At the r2SCAN+rVV10 level, Tl$_2$PbBi$_2$ (space group I4mm, No. 107) shows a transport spin polarization (negative if minority spins dominate) of 0.00 %, a root mean square Fermi velocity of 10.23 10⁵ m/s, a minimum plasma frequency over all directions of 5.26 eV, a resistivity × mean free path (ρλ) of 12.3 10⁻¹⁶ Ω m², a ρ$_{0λ}$ along the optimal transport axis of 10.5 10⁻¹⁶ Ω m² and a resistivity × electron MFP, worst axis of 19.1 10⁻¹⁶ Ω m².

At the r2SCAN+rVV10 level, C$_{10}$H$_{17}$ (space group P$\bar{1}$, No. 2) shows a density of 1.13 g/cm³, an energy above the lowest-energy combination of other phases of 79 meV/atom and a crystal binding energy relative to isolated atoms of 4.45 eV/atom.

According to r2SCAN, a (130)-oriented surface of BaRu$_2$O$_4$ (space group Pmmn, No. 59) (remark: perhaps lowered by a distortion) has a surface energy γ of 0.91 J/m².

At the r2SCAN level, Nb$_3$ZnH (space group P4$_2$/mmc, No. 131) (remark: the magnetic order is undecided) shows a total magnetic moment per atom of 0.06 μB/atom.

At the HSE06, with r2SCAN's spin-orbit correction level, Na3Bi4O4Cl7 (space group I4/mmm) (wavelength: 248, thickness: 2000, diameter: 80, bias: 5, gap: HSE06, bands: semilocal) shows a theoretical absorber energy bandgap (E$_g$) in the photodiode of 2.81 eV.

According to r2SCAN, Ag$_6$Zn$_2$Si (space group Imm2, No. 44) has a modulus of elasticity in shear of 36 GPa and an E of 96 GPa.

At the r2SCAN+U level, Bi$_2$Mn$_2$O$_7$ (space group Fd$\bar{3}$m, No. 227) shows a cell volume per atom of 11.9 Å3/atom.

According to HSE06, 2H-molybdenum diselenide has a theoretical direct band gap of 1.87 eV and a theoretical SOC-corrected band gap of 1.46 eV. In experiments on it, the smallest direct gap is 1.57 eV (300 K, A exciton transition energy, exciton binding not added) and the band gap is 1.14 eV (2H, single crystal, 300 K, photoluminescence).